DFT results

ZnAl2SiP4 [Pc] / HSE06 / calculated E_gap 2.1 eV
CsFe(CN)3 [R3m] / r²SCAN / calculated E_gap 2.5 eV
LiMn4GaSe6 [P63] / HSE06 / calculated E_gap 2.7 eV
URu2Si2 [I4/mmm] / PBE / calculated E_gap 0.0 eV [lab value: band gap = 0 eV (a metal, no gap)]